Simulation summary

We ran GW (G0W0@r2SCAN) on NaAgO2 in Pmmm and found that its computed lowest direct band-gap energy E_dir is 2.579 eV.
When Li5PO in P4/mmm is calculated with r2SCAN, the hole effective mass mh* harmonically averaged over directions is 0.393 m_e.
We ran HSE06 on Sc5Ga3N8 in Cmmm and found that its ΔEf is -1.31 eV/atom.
We ran PBEsol on α-La2WO6 ((001) biaxial strain, ε = -2.25%) and found that its lowest zone-center optical phonon frequency (negative if imaginary) is 40.96 cm-1, its direction-averaged optical dielectric constant is 4.760 and its orientationally averaged refractive index in the long-wavelength limit is 2.182.
When LiAlHf2O6 in Pmm2 (in the unit cell of LiAlTi2O6) is calculated with PBEsol, the electron band mass is 0.50 m_e.
We ran HSE06 on In5AlN3P3 in P3m1 and found that its mean density of states in a window of roughly ±0.4 eV centred on EF is 0.035 states/eV per atom.
We ran HSE06 on Ti2P2O9 in P21/c (+0.8% uniaxial strain along [010]) and found that its cell volume per atom is 15.6 Å^3/atom. Experiment gives unstrained Ti2P2O9 (P-1) a volume of 14.88 Å³/atom (diffraction).
When BaSr3O3 in Imm2 (+0.5% biaxial strain in the (001) plane) is calculated with GLLB-SC, the computed VBM–CBM gap is 1.21 eV.